Q: What does r2SCAN+rVV10 give for Mg3CdSe4 [P-43m]?
A: The volume is 26.6 Å³ per atom.

Q: What does DFT (LDA) give for ScAlN₂ [P2/m, #10]?
A: The volume is 9.6 Å³ per atom.

Q: What does HISS give for Zn₃Al [C2/m, #12] (ε_biax = +2% in the (010) plane) (remark: doubtful: the k-mesh, or the interpolation on it, may be too coarse)?
A: The volume is 15.4 Å³ per atom.

Task: estimate the DFT-PBEsol result for In3GaN4 [I-42m] (+2% biaxial strain in the (001) plane).
Answer: volume 14.6 Å³ per atom

Task: estimate the rigid-ion Morse (force field) result for SnSi₃O₈ [Cmmm, #65].
Answer: volume 9.2 Å³ per atom

Task: estimate the PET-OMAD-S (machine-learned potential) result for hcp Cd [P6₃/mmc, #194].
Answer: volume 21.0 Å³ per atom
Measurements on it find a volume of 21.59 Å³/atom (diffraction).

Q: What does rMS-RPBEl give for Y₃Tl₃ZrTe₈ [R-3m, #166]?
A: The volume is 36.8 Å³ per atom.

Q: What does DFT-PBEsol give for CaNi₂SiAs [I4mm, #107]?
A: The volume is 15.3 Å³ per atom.

Q: What does SevenNet-l3i5 (machine-learned potential) give for RbSrCO₃F [P-6m2, #187]?
A: The volume is 17.3 Å³ per atom.
In the lab, it shows a volume of 16.65 Å³/atom (293 K, diffraction).

Task: estimate the DFT-PBEsol result for MgLi₂SnTe₄ [I-4, #82].
Answer: volume 32.2 Å³ per atom

Task: estimate the DFT-r2SCAN result for Co₂NbSi₃ [P-4m2, #115].
Answer: volume 13.9 Å³ per atom

Q: What does DFT-PBEsol give for ε-Au₃In (at 3 GPa)?
A: The volume is 17.6 Å³ per atom.
Experimentally, Au3In (Pmmn) at ambient pressure has a volume of 17.98 Å³/atom (diffraction).

Task: estimate the HSE06+D3(BJ) result for LuSbI₆ [C2, #5] (ε_biax = -1% in the (001) plane).
Answer: volume 38.5 Å³ per atom

Q: What does Stillinger-Weber (force field) give for Cd₃S₂Te [Cmc2₁, #36]?
A: The volume is 27.6 Å³ per atom.

Q: What does SCAN give for RhNi₂AgAl₄ [P4/mmm, #123]?
A: The volume is 13.0 Å³ per atom.

Q: What does DFT (LDA) give for SiSe [P-1, #2]?
A: The volume is 24.8 Å³ per atom.

Q: What does r2SCAN+rVV10 give for YCuSnSe₂S [Cc, #9] (ε_biax = -1.2% in the (100) plane)?
A: The volume is 22.9 Å³ per atom.

Task: estimate the HSE06+D3(BJ) result for Hf₂TaVS₄Se₄ [C2/m, #12].
Answer: volume 21.0 Å³ per atom

Task: estimate the DFT-r2SCAN result for ZrMn₂Ti₃Nb₃Au₃ [Cmm2, #35].
Answer: volume 17.2 Å³ per atom

Task: estimate the DFT (LDA) result for PbSn3Se4 [Cmmm].
Answer: volume 25.9 Å³ per atom

Q: What does Stillinger-Weber (force field) give for Cd₃HgZn₂Te₅Se [Cm, #8]?
A: The volume is 30.9 Å³ per atom.

Task: estimate the MS2 result for GaAl₂P₂Sb [I-4m2, #119] (ε_biax = +1% in the (001) plane).
Answer: volume 23.3 Å³ per atom

Q: What does r2SCAN+D3(BJ)-ATM give for SnH4 [C2/c] (at 2 GPa)?
A: The volume is 12.1 Å³ per atom.

Q: What does r2SCAN+rVV10 give for Sr₃Sc₂O₇ [I4/mmm, #139]?
A: The volume is 14.3 Å³ per atom.